zinc-blende CdTe (space group F-43m), +2.4% uniaxial strain along [001] / PET-OMat-S+D3(BJ) (machine-learned potential) / V/N: 34.8 Å³/atom; vs experiment: unstrained CdTe (F-43m): volume = 34.01 Å³/atom (diffraction)
MnFeAlSb (space group P2_1), ε_[001] = -1.5%, uniaxial / DFT-PBE / longest Al bond length in the first coordination shell: 3.152 angstrom / ⟨ε⊥⟩: 0.383 %
K2TaNbO6 (space group R3m) / DFT-PBEsol / V/N: 12.7 Å³/atom
GeBi2Sb2Te7 (space group P3m1) / MACE-MPA-0 (machine-learned potential) (remark: doubtful: it includes the strain energy of another functional's geometry) / ΔEf: -0.20 eV/atom
SnSi5C6 (space group P3m1), +2.25% biaxial strain in the (0001) plane, other dimensions held / GFN1-xTB (tight binding) / mh* (harmonic average over directions): 1.330 m_0 / strain energy per atom: 18.20 meV atom⁻¹ / average in-plane stress (σxx + σyy)/2 (tensile > 0): 10.63 GPa
Rb2MoCl6 (space group Fm-3m) / PET-OMat-S (machine-learned potential) / lowest Γ-point phonon frequency excluding acoustic modes (imaginary reported as negative): 20.71 cm⁻¹
MoGe2 (space group Pnma) / WC / average DOS within approximately ±0.4 eV of the Fermi level: 0.148 states/eV per atom
BAlAsSb (space group P3m1) / DFT-PBE / ρ_calc: 4.625 g/cc / average nearest-neighbor distance ⟨dNN⟩: 2.254 angstrom / unit-cell parameter a: 3.859 angstrom / c lattice constant: 6.527 angstrom / average nearest-neighbor distance at the 4-coordinate B site: 2.295 angstrom